| Formula | Symmetry | Case | Functional | Remark | Result | experiment |
|---|---|---|---|---|---|---|
| PtMn | P4/mmm | +1.6% uniaxial strain along [001], other dimensions held | r2SCAN | doubtful: the run may have ended in a false, metastable or unconverged electronic or spin state | density of states within about 0.4 eV of the Fermi energy 0.348 states/eV per atom; highest zone-center phonon frequency of the computed cell 214.3 cm-1; largest atomic spin magnetic moment 4.138 μB | unstrained PtMn (P4/mmm): ordered moment = 4.3 μB (powder, for Mn, 295 K, neutron diffraction) |
| La2CoAg3Si4 | C222 | - | mBEEF | not the ground state | calculated bandgap 0.00 eV | - |